{"compound": "YSc3Al4N8", "space_group": "No. 8", "system": "point defect P_N (site 5 of 8), with 12.5% phosphorus", "method": "DFT (LDA)", "theoretical max. energy gap near EF [eV]": 1.505, "theoretical HOMO-LUMO energy gap ΔEHL [eV]": 1.505}
{"compound": "ordered In1.5Al0.5O3", "space_group": "No. 187", "system": "neutral point defect Va_O (next to 3 Al), 30-atom simulation cell", "method": "DFT-HSE06", "theoretical max. energy gap near EF [eV]": 2.240, "theoretical HOMO-LUMO energy gap ΔEHL [eV]": 0.000}
{"compound": "RbMg4Sb3", "space_group": "No. 123", "system": "neutral point defect Rb_i, 32-atom simulation cell", "method": "SCAN", "theoretical max. energy gap near EF [eV]": 1.204, "theoretical HOMO-LUMO energy gap ΔEHL [eV]": 0.000}
{"compound": "4H-tin(IV) sulfide", "system": "point defect Ag_Sn, 1 in every 8 substituted", "lab value": "undoped SnS2 (4-layer polytype, P63mc): band gap = 2.22 eV (optical absorption)", "method": "Hartree-Fock", "remark": "doubtful: the cells may be in different spin or electronic states, so their differences needn't come from the stated change", "theoretical max. energy gap near EF [eV]": 1.051}
{"compound": "Y3CuSiSe7", "space_group": "No. 173", "method": "r²SCANh", "theoretical max. energy gap near EF [eV]": 2.457, "theoretical HOMO-LUMO energy gap ΔEHL [eV]": 2.457}
{"compound": "In3Ga3B2As8", "space_group": "Pm", "method": "r²SCANh", "theoretical max. energy gap near EF [eV]": 0.527, "theoretical HOMO-LUMO energy gap ΔEHL [eV]": 0.527}
{"compound": "Mg2SnGeN4", "space_group": "Pmn21", "system": "In substituting for Mg, 1 in 8", "method": "DFT-HSE06", "theoretical max. energy gap near EF [eV]": 2.232, "theoretical HOMO-LUMO energy gap ΔEHL [eV]": 0.000}
{"compound": "post-perovskite magnesium metasilicate", "system": "point defect Cr_Si, with 8.33% chromium", "lab value": "undoped MgSiO3 (enstatite, Pbca): band gap = 8.8 eV (300 K, normal-incidence specular reflectance)", "method": "PBEsol+U", "remark": "doubtful", "theoretical max. energy gap near EF [eV]": 1.639}